Experimentally, unstrained PbTiO3 (P4mm) has an electronic permittivity of 7 (300 K). Experimentally, unstrained PbTiO3 (tetragonal, P4mm) has a refractive index of 2.75 (at 589 nm). Within DFT (PBEsol), tetragonal PbTiO$_{3}$ (+3% equibiaxial strain in (001), other strain components zero) is found to have a min. optical phonon freq. at Γ (imag. as negative) of 71.69 cm^-1, an average high-frequency dielectric constant of 6.932, a long-wavelength index of refraction (isotropic average) of 2.633 and an optical anisotropy Δn (n$_{e}$ − n$_{o}$) of -0.101.

As measured, InSb (F-43m) has a volume of 33.85 Å³/atom (diffraction). cubic indium antimonide InSb in No. 205 was studied in r2SCAN meta-GGA, where its volume per atom equals 32 Å³ per atom.

When BaCoS2 (P4/nmm) is measured, the volume is 23.32 Å³/atom (diffraction). Within PET-OMat-S (machine-learned potential), tetragonal barium cobalt sulfide BaCoS$_{2}$ in No. 129 is found to have a volume per atom of 22 Å³ per atom.

Within PW91, trigonal hafnium tantalum niobium carbide HfTaNbC$_{3}$ in No. 156 is found to have a density of states within about 0.4 eV of the Fermi energy of 0.287 states/eV per atom.

Within DFT (PBE), W5GeSi9 in Fmm2 (-1.6% uniaxial strain along [010]) is found to have a calculated band gap of 0.0 eV.

trigonal ordered Ga$_{0.5}$Al$_{0.5}$N in No. 156 was studied in DFT-LDA, where its calculated lowest direct band-gap energy E$_{dir}$ equals 3.041 eV.

GaB2P3 in P3m1 was studied in DFT (PBEsol), where its density of states within about 0.4 eV of the Fermi energy equals 0.087 states/eV per atom.

trigonal Ga$_{4}$Al$_{2}$N$_{5}$P in No. 156 was studied in DFT-LDA, where its density of states within about 0.4 eV of the Fermi energy equals 0.055 states/eV per atom.

Within PET-OMat-S (machine-learned potential), In5GaNAs5 in Cm is found to have a volume per atom of 26 Å³ per atom.

Within PET-OMat-S (machine-learned potential), monoclinic ordered W$_{0.5}$Mo$_{0.5}$Si$_{2}$ in No. 3 (+1.5% (001) biaxial strain) is found to have an elastic strain energy of 6.229 meV per atom and an avg. in-plane stress (+ = tension) of 4.693 GPa.

Experimentally, ZnSnO3 (R3c) has a band gap of 3.4 eV. Within BLYP, LiNbO3-type ZnSnO3 in R3c is found to have a calculated lowest direct band-gap energy E$_{dir}$ of 1.378 eV.

BaCaTi2O6 in P4mm (-3% biaxial strain in the (001) plane) was studied in rigid-ion Morse (force field) (remark: doubtful: it relaxed to a cell whose proportions differ from the given one's by over 8%), where its elastic strain energy equals 19.34 meV per atom and its avg. in-plane stress (+ = tension) equals -8.965 GPa.

tetragonal Pb$_{3}$S$_{2}$Se in No. 139 was studied in revPBE, where its calculated lowest direct band-gap energy E$_{dir}$ equals 0.352 eV.

hexagonal manganese rhodium platinum boride Mn$_{3}$Rh$_{6}$Pt$_{3}$B$_{5}$ in No. 189 was studied in DFT (PBE), where its heat of formation equals -0.3 eV per atom.

Within DFT-LDA, tetragonal ordered SrHf$_{0.5}$Zr$_{0.5}$O$_{3}$ in No. 123 is found to have a volume per atom of 14 Å³ per atom.

pyrite-type CoSe$_{2}$ (uniaxial strain ∥ [111]: -1%) was studied in r2SCAN meta-GGA, where its density of states within about 0.4 eV of the Fermi energy equals 0.708 states/eV per atom.

rhombohedral PbSc$_{2}$B$_{2}$O$_{7}$ in No. 155 (uniaxial strain ∥ [0001]: -2%) was studied in WC, where its calculated band gap equals 4.1 eV.

Within HSE06@PBE, cubic barium zirconium lead oxide Ba$_{2}$ZrPbO$_{6}$ in No. 225 (+2% equibiaxial strain in (111), other strain components zero) is found to have a calculated band gap of 3.6 eV.

orthorhombic lithium cobalt manganese nitride Li$_{6}$CoMnN$_{4}$ in No. 23 (+1.5% (001) biaxial strain) was studied in r2SCAN+rVV10 (remark: doubtful), where its density of states within about 0.4 eV of the Fermi energy equals 0.411 states/eV per atom.

In4GaAlSb6 in Cm was studied in PBEsol+D3 (remark: doubtful: it includes the strain energy of another functional's geometry), where its heat of formation equals -0.1 eV per atom.

Within PET-OMat-S (machine-learned potential), an atomically thin sheet of VReS2Se2 is found to have a heat of formation of -0.7 eV per atom.

AgCuO in Cmme (+2% uniaxial strain along [001]) was studied in DFT (PBEsol), where its calculated band gap equals 0.2 eV.

orthorhombic ordered In$_{0.5}$Al$_{0.5}$N in No. 26 was studied in LAK, where its volume per atom equals 13 Å³ per atom.

Within DFT (PBE), monoclinic vanadium oxide V$_{2}$O$_{5}$ in No. 8 (fixed Ta$_{2}$O$_{5}$ cell) (remark: doubtful) is found to have a reciprocal of the direction-averaged inverse hole effective mass of 1.636 m_e.

Within HSE06@PBE, a two-dimensional (2D) nanosheet of gallium selenide GaSe is found to have a CBM depth below vacuum of 3.4 eV.

tetragonal gold iodide AuI in No. 138 (+4.5% (001) biaxial strain) was studied in PBEsol+D3(BJ), where its calculated band gap equals 1.8 eV.

hexagonal silver ruthenium silicide AgRu$_{3}$Si$_{2}$ in No. 191 was studied in DFT (PBE) (remark: doubtful: it includes the strain energy of another functional's geometry), where its heat of formation equals 0.1 eV per atom.

Within PET-MAD-S 1.6 (machine-learned potential), monoclinic Ta$_{3}$Nb$_{3}$AsP$_{5}$ in No. 8 (remark: without LO-TO splitting) is found to have a highest-frequency Γ mode without LO–TO splitting of 387 cm^-1.

trigonal intermetallic Co$_{2}$Pd in No. 164 (uniaxial strain ∥ [0001]: -0.75%) was studied in PET-OMat-S (machine-learned potential), where its elastic strain energy equals 0.645 meV per atom and its σ$_{uniaxial}$ (tensile > 0) equals -2.225 GPa.

A two-dimensional (2D) nanosheet of ordered Hf$_{0.5}$Zr$_{0.5}$Se$_{2}$ (+2.4% in-plane uniaxial strain perpendicular to the shortest lattice vector) was studied in GLLB-SC (remark: doubtful), where its average electron effective mass equals 0.36 m_e.

Within SevenNet-l3i5+D3(BJ) (machine-learned potential), orthorhombic gallium aluminum nitride Ga$_{2}$AlN$_{3}$ in No. 71 is found to have a bulk modulus K of 237 GPa.

Within DFT (PBE), Li3PS2Se2 in P-42m (Cmm2 order with 57% unlike pairs) (remark: doubtful: the cells may differ in a second way, such as a distortion that only some of them made, so their differences needn't come from the stated change) is found to have an energy per atom referenced to the Fmm2 atomic arrangement of -19.88 meV per atom.